Simulation summary

Task: estimate the MS2 result for Ga3Al3Sb4As2 (space group P3m1).
Answer: theoretical minimum direct band gap 0.728 eV

Task: estimate the GLLB-SC result for 8H-SiC.
Answer: theoretical minimum direct band gap 4.105 eV
As measured, SiC (cubic, F-43m) has a smallest direct gap of 6.0 eV (300 K).

Q: What does DFT (r2SCAN) give for Na₂PbCdCl₆ (space group R3) (under uniaxial strain of +1.5% in the [1-100] direction, other dimensions fixed)?
A: The theoretical minimum direct band gap is 4.194 eV.

Task: estimate the HSE03 result for Ba₂SrAl₂As₄ (space group C2/m).
Answer: theoretical minimum direct band gap 0.741 eV

Q: What does hybrid DFT (HSE06) give for BaPdPt₂O₆ (space group Cmmm) (fixed SrPdPt₂O₆ cell) (remark: doubtful)?
A: The theoretical minimum direct band gap is 1.422 eV.

Task: estimate the hybrid DFT (HSE06) result for GaAl2P2Sb (space group I-4m2) (at 2 GPa).
Answer: theoretical minimum direct band gap 1.747 eV

Task: estimate the r²SCAN50 result for KGeP (space group R3m).
Answer: theoretical minimum direct band gap 3.936 eV

Q: What does MN15-L give for InAl₂P₂Sb (space group Cm)?
A: The theoretical minimum direct band gap is 1.333 eV.

Task: estimate the GW (G0W0 from HSE06) result for chalcopyrite CdGeAs₂ (space group I-42d) (at p = 2 GPa).
Answer: theoretical minimum direct band gap 0.847 eV
As measured, CdGeAs2 (I-42d) at ambient pressure has a band gap of 0.53 eV.

Q: What does DD-r²SCANH give for KRbO₂ (space group Imm2)?
A: The theoretical minimum direct band gap is 5.649 eV.

Task: estimate the HSE06+D3(BJ) result for Sn4TiS4Se6 (space group P3m1) (at 2 GPa).
Answer: theoretical minimum direct band gap 0.958 eV

Task: estimate the DFT-LDA result for Cs₃TaS₄ (space group I-43m).
Answer: theoretical minimum direct band gap 2.559 eV

Task: estimate the hybrid DFT (HSE06) result for KLaTi₂O₆ (space group C2/m).
Answer: theoretical minimum direct band gap 5.201 eV

Task: estimate the r²SCAN+D3(BJ) result for Zr₂SnS₅Se (space group P3m1) (at p = 2 GPa).
Answer: theoretical minimum direct band gap 1.369 eV

Task: estimate the DFT (PBEsol) result for LiICl (space group P1).
Answer: theoretical minimum direct band gap 1.622 eV

Q: What does DFT (PBEsol) give for KAgH2 (space group C2/m)?
A: The theoretical minimum direct band gap is 1.774 eV.